Simulation summary

InSbSeTe2 [R3m] / r²SCAN+rVV10 (remark: doubtful: it includes the strain energy of another functional's geometry) / E_f: -0.3 eV per atom
cubic cobalt(II,III) oxide / DFT (PBE) (remark: not the ground state) / E_f: -1.0 eV per atom; vs expt.: formation enthalpy -891 kJ/mol (298 K)
orthorhombic VAsCl [Amm2] / rVV10 (remark: doubtful: it includes the strain energy of another functional's geometry) / E_f: -0.5 eV per atom
β-Si3N4 [P63/m] / DFT (PBE) (remark: doubtful: it includes the strain energy of another functional's geometry) / E_f: -1.0 eV per atom; vs expt.: formation enthalpy -828 kJ/mol (powder, 298.15 K, fluorine combustion calorimetry)
orthorhombic Cd₆SeTe₅ [Cmmm] / DFT-LDA (remark: doubtful: it includes the strain energy of another functional's geometry) / E_f: -0.2 eV per atom
hexagonal LaRu₃Si₂ [P6/mmm] / DFT (PBE) / E_f: -0.6 eV per atom
cubic Mn₃ZnTe₄ [P4̄3m] / DFT-LDA / E_f: 0.2 eV per atom
AgPb2 [P6/mmm] / LAK (remark: doubtful: it includes the strain energy of another functional's geometry) / E_f: 0.2 eV per atom
cubic AgNi₂Sn [F4̄3m] / RPBE / E_f: 0.1 eV per atom
hexagonal InBN₂ [P6̄m2] / MACE-MPA-0 (machine-learned potential) (remark: doubtful: it includes the strain energy of another functional's geometry) / E_f: 1.2 eV per atom
cubic Ni₂AuSb [Fm3̄m] / DFT (PBEsol) / E_f: -0.1 eV per atom
cubic LiTaRu₂ [Fm3̄m] / MACE-MPA-0 (machine-learned potential) / E_f: -0.2 eV per atom